DFT (r2SCAN) predicts that Ce₂O₂S in P3̄m1 has a cell volume per atom of 19.0 A^3/atom.
r2SCAN+U predicts that LiMn2AlO6 in R3 has a net spin moment of 0.60 Bohr magnetons per atom.
r2SCAN+D4 gives Ge₂Te in R3m a ΔH_f of 0.05 eV per atom.
DFT (r2SCAN) predicts that La3SiCl2 in Immm (no spin) has a bulk modulus B of 55 GPa.
DFT (r2SCAN) gives Mg₄ReN₅ in I4 a cell volume per atom of 10.2 A^3/atom.
DFT-PBE gives SrMgPd in Pnma a theoretical bandgap energy of 0.00 eV.
GW (G₀W₀@r2SCAN) gives SnSi₃S₈ in P1 (start: r²SCAN) a theoretical bandgap energy of 4.21 eV.
DFT (r2SCAN) predicts that BaAuGa in P63/mmc has a bulk modulus B of 47 GPa.
DFT (r2SCAN) predicts that layered hexagonal MgMoN₂ has a ΔH_f of -0.98 eV per atom.
DFT (LDA) gives TiSiO₄ in F4̄3m a ΔH_f of -3.14 eV per atom.
r2SCAN+rVV10 gives Na2BeF4 in R3 a net spin moment of 0.00 Bohr magnetons per atom.
r2SCAN+rVV10 gives CaGa2Te4 in I-4 a density ρ of 4.99 g/cm3, a decomposition energy ΔE_d (compound minus competing phases) of 75 meV/atom and an atomization energy per atom of 3.36 eV per atom.
DFT-PBE gives LaPtIn in Pnma a cell volume per atom of 24.3 A^3/atom.
hybrid DFT (HSE06) gives Lu₂AgF₇ in C2/m a ΔH_f of -3.54 eV per atom.
DFT (r2SCAN) predicts that Ni₃HgPbS₂ in R3̄m has a ΔH_f of -0.36 eV per atom.
DFT (r2SCAN) gives ErAlN2 in R-3m a cell volume per atom of 11.1 A^3/atom.
DFT (r2SCAN) gives BaGd₂Se₄ in Fd3̄m a ΔH_f of -2.15 eV per atom.
r2SCAN+U gives AgPdVO₄ in Fdd2 a cell volume per atom of 12.9 A^3/atom.
DFT-PBE gives MoCr in Pm3̄m a ΔH_f of 0.06 eV per atom.
DFT-PBE predicts that KF₃ in Im3̄ has a net spin moment of 0.50 Bohr magnetons per atom.
r2SCAN with spin-orbit coupling gives K₂PdTe₂ in Immm a r2SCAN spin splitting at the valence band maximum of 0.000 meV, a r2SCAN Rashba coefficient α_R at the valence band maximum of 0.00 eV Å, a CB-edge spin splitting Δ_c from r2SCAN of 0.000 meV, a r2SCAN Rashba coefficient α_R at the CBM of 0.00 eV Å and a valley splitting at the valence band maximum (r2SCAN) of 0.000 meV.
r2SCAN+rVV10 gives Al₃V(OH)₁₂ in P1 a cell volume per atom of 6.8 A^3/atom.
DFT (r2SCAN) predicts that Ra₂TiTaO₆ in Fm3̄m has a maximum local moment m_max of 0.56 μ_B, a saturation magnetization of 0.08 T, an absolute value of the spin polarization at E_F of 76 % and a magnetic energy difference ΔE = E_other − E_FM (lowest-energy other order) of 12 meV per magnetic atom.
DFT (r2SCAN) predicts that GePH in P213 has a density ρ of 3.44 g/cm3, a decomposition energy ΔE_d (compound minus competing phases) of 97 meV/atom and an atomization energy per atom of 3.13 eV per atom.
r2SCAN+U gives WMoF₆ in Pmna a net spin moment of 0.00 Bohr magnetons per atom.
r2SCAN+rVV10 gives KAs₂Te in Pnma a ΔH_f of -0.51 eV per atom.
DFT (r2SCAN) predicts that half-Heusler LiMgBi has a ΔH_f of -0.54 eV per atom.
r2SCAN+rVV10 predicts that Bi2MnO3F3 in P21 has a cell volume per atom of 13.3 A^3/atom.
r2SCAN+U gives NiCr2O4 in Imma a cell volume per atom of 10.3 A^3/atom. As measured, NiCr2O4 (I41/amd) has a volume of 10.07 Å³/atom (diffraction).
r2SCAN+rVV10 predicts that K₄Ca₂As₂Te in I4/mmm has a cell volume per atom of 36.3 A^3/atom.
DD-RSH-CAM with spin-orbit coupling predicts that Be₄TeSe₃ in I4̄2m has a theoretical energy by which the lowest direct gap exceeds the band gap with the DD-RSH-CAM functional of 0.00 eV.
PBEsol+U+V (U and V by linear response) gives TiCl₂F in Immm (element: Ti) a maximum local magnetic moment (PBEsol+U+V) of 0.69 μ_B.